Compound	Space group	System	Theory	Remark	Result	experimental value
SmTa$_{26}$C$_{27}$	No. 225	-	DFT-r2SCAN	4f moments left out	net spin moment 0.00 μB per atom	-
MnNiSn (001)	No. 63	-	DFT-r2SCAN	-	WF 3.85 eV	-
UHf$_{3}$C$_{4}$	No. 129	-	DFT-PBEsol	-	modulus of rigidity (G) 121 GPa; Young modulus 308 GPa	-
CaAl2S4	I422	-	r2SCAN+U ΔSCF, scaled to measurement	-	estimated position of the lowest-energy 4f–5d absorption of trivalent cerium 3.22 eV	-
Ag$_{3}$Bi$_{4}$O$_{12}$	No. 204	-	DFT-r2SCAN	-	calculated electronic band gap 0.00 eV	-
ZrTa$_{2}$	No. 194	-	DFT-r2SCAN	-	modulus of rigidity (G) 29 GPa; Young modulus 82 GPa	-
Li$_{3}$Zn$_{4}$NbS$_{8}$	No. 3	-	DFT-HSE06	-	calculated direct gap E$_{g}$^dir 2.89 eV	-
KNbTeO$_{6}$	No. 76	-	DFT-r2SCAN	-	modulus of rigidity (G) 83 GPa; Young modulus 197 GPa	KNbTeO6 (phase not stated): shear modulus = 80.6 GPa (ceramic, 298 K), Young's modulus = 196 GPa (ceramic, 298 K)
α-NaAlO$_{2}$	-	-	DFT-HSE06	-	calculated direct gap E$_{g}$^dir 6.84 eV; volumetric mass density 3.62 g cm⁻³; signed distance to the hull of all other phases (positive above) 46 meV/atom	density = 3.61 g/cm³ (α-NaFeO2 type, high-pressure form, synthesised at 110 kbar and 900 C)
LiBC	No. 140	-	r2SCAN+rVV10	-	volumetric mass density 1.87 g cm⁻³; signed distance to the hull of all other phases (positive above) 334 meV/atom; atomisation energy per atom 5.33 eV atom⁻¹	-
PbZr$_{31}$O$_{64}$	No. 111	-	DFT-r2SCAN	-	net spin moment 0.00 μB per atom	-
BaTi$_{10}$Tc$_{8}$Ge$_{2}$	No. 123	-	DFT-r2SCAN	-	net spin moment 0.00 μB per atom	-
Y$_{19}$Ir$_{4}$In$_{17}$	No. 83	neutral indium-site vacancy (V$_{In}$), under indium-rich conditions	DFT-r2SCAN	-	E$_{f}$ 1.69 eV	-
Ba$_{2}$CeThO$_{6}$ (001)	No. 14	-	DFT-r2SCAN	-	E$_{surf}$ 0.83 J/m2	-
ReZn$_{5}$Al (011)	No. 71	-	DFT-r2SCAN	-	E$_{surf}$ 1.12 J/m2	-
cubic CsCdBr$_{3}$	-	-	DD-RSH-CAM with spin-orbit coupling	-	calculated electronic band gap 3.25 eV	CsCdBr3 (P63/mmc): optical gap = 4.1 eV (experimental value quoted from earlier work)
YTaN2	Pnma	interstitial He	DFT-r2SCAN	-	He binding energy (one added atom) -3.09 eV; relaxation volume Ω$_{rel}$ of an interstitial helium atom 5.1 Å3; change in total magnetic moment of the cell on adding one He atom 0.00 μB	-
Al$_{7}$Ge$_{2}$	No. 166	-	DFT-r2SCAN	-	net spin moment 0.00 μB per atom	-
Zr2Ta	P-3m1	-	DFT-r2SCAN	-	net spin moment 0.00 μB per atom	-
Rh$_{2}$Ge$_{3}$Te$_{3}$	No. 148	-	DFT-r2SCAN	-	modulus of rigidity (G) 62 GPa; Young modulus 153 GPa	-
Ba$_{6}$AsH$_{6}$I$_{3}$	No. 166	-	G0W0 with spin-orbit coupling	-	calculated electronic band gap 2.39 eV	-
BaThAlP$_{3}$	No. 62	-	DFT-r2SCAN	-	average volume per atom 27.1 Å³/atom	-
ReAu$_{5}$Bi$_{3}$Sb$_{3}$As$_{6}$ (10-12)	No. 147	-	DFT-r2SCAN	perhaps lowered by a distortion	E$_{surf}$ 0.42 J/m2	-
Be$_{2}$SiC$_{2}$ (203)	No. 137	-	r2SCAN+rVV10	-	E$_{surf}$ 2.10 J/m2	-